DFT results

wurtzite CdTe (P63mc), Bi substituting for Te, under -3% of biaxial strain in the (0001) plane, 5.56% Bi by HSE06 → calculated largest energy gap near the Fermi level 0.593 eV, calculated HOMO-LUMO energy gap ΔE_HL 0.190 eV, total spin moment per cell 1 μB, maximum local spin moment 0.339 μB [experimental value: CdTe (P63mc): band gap 1.47 eV (film, UV-Vis absorption)]
Sc4C3 (R-3m) by PBEsol → calculated HOMO-LUMO energy gap ΔE_HL 0.145 eV
LiNa3H8N4 (C2) by PBEsol → electron effective mass 0.47 m₀
CuSe2 (Pnnm), (110) surface, 7.9 Å film by PBE → surface formation energy 0.39 J/m²